DFT results

Compound; Symmetry; Functional; V0 (RPA) [Å^3/atom]; expt.
pyrite-type MgSe2; Pa-3; the RPA on the volume (on r²SCAN's orbitals); 22.31; -
NaBO2; R-3c; the RPA on the volume (on PBEsol's orbitals); 10.86; volume = 11.08 Å³/atom (diffraction)
triclinic Y4Zr3O12; P-1; the RPA on the volume (on r²SCAN's orbitals); 13.22; -
triclinic silver lead pyrophosphate; P-1; the RPA on the volume (on r²SCAN's orbitals); 13.93; volume = 14.17 Å³/atom (diffraction)